Au3NaS2Se2Zr in Cmm2, #35
functional: vdW-DF-cx
energy of formation: -0.58 eV/atom

C10H14N4NiO10 in P-1, #2
functional: PBEsol+SOC
largest spin moment on one atom: 1.558 μB
largest orbital moment on one atom, in size: 0.126 μB

Ba2AgSbO6 in I4/m, +1.2% uniaxial strain along [001]
functional: r2SCAN
volume: 14.7 Å³/atom

Mg2GeO4 in Cmc21
functional: SevenNet-0 (machine-learned potential)
energy of formation: -2.27 eV/atom

β-PbO in Pbcm, +3.6% biaxial strain in the (100) plane
functional: r2SCAN+rVV10
lattice constant a: 5.802 Å
lattice constant b: 5.701 Å
lattice constant c: 4.891 Å
density: 9.164 g/cm³
mean distance to the nearest neighbour: 2.228 Å
shortest distance from O to its first shell of neighbours: 2.228 Å
measured: PbO (Pbcm): a = 5.876 Å (diffraction, on the paper's own axes); unstrained PbO (β, orthorhombic (massicot), Pbcm): density 9.6 g/cm³

Be4Hg3S3Te4 in R3m, #160
functional: MGGAC
calculated band gap: 0.00 eV

Al2SeS in R3m
functional: r2SCAN+D3(BJ)
remark: without LO-TO splitting
top optical phonon: 482 cm-1

C2GeMn6Si in I-42m, #121, +1% equibiaxial strain in (001)
functional: PBEsol
remark: doubtful
density of states within about 0.2 eV of the Fermi level: 0.538 states/eV per atom
spin polarisation near the Fermi level: 5.56 %
largest spin moment on one atom: 1.556 μB
energy relative to the unstrained cell: 3.413 meV/atom
mean in-plane stress, positive in tension: 5.091 GPa

C11b AlCr2 in I4/mmm, #139, at 2 GPa
functional: PET-OMat-S (machine-learned potential)
volume: 12.4 Å³/atom

NdCuIn3 intermetallic in I4mm, #107
functional: r2SCAN
net moment: 0.67 μB/atom

Nb3Pd4Si4 (niobium palladium silicide) in Immm, #71
functional: r2SCAN
density: 8.083 g/cm³
mean distance to the nearest neighbour: 2.451 Å
lattice constant a: 3.870 Å
lattice constant b: 6.763 Å
lattice constant c: 12.82 Å
mean distance from the Nb site to its first shell of neighbours: 2.871 Å

Au4MnSe4 (gold manganese selenide) in I-42m, #121
functional: r2SCAN
density: 8.996 g/cm³
mean distance to the nearest neighbour: 2.560 Å
lattice constant a: 5.905 Å
lattice constant c: 12.27 Å
mean distance from the Se site to its 5 nearest neighbours: 2.626 Å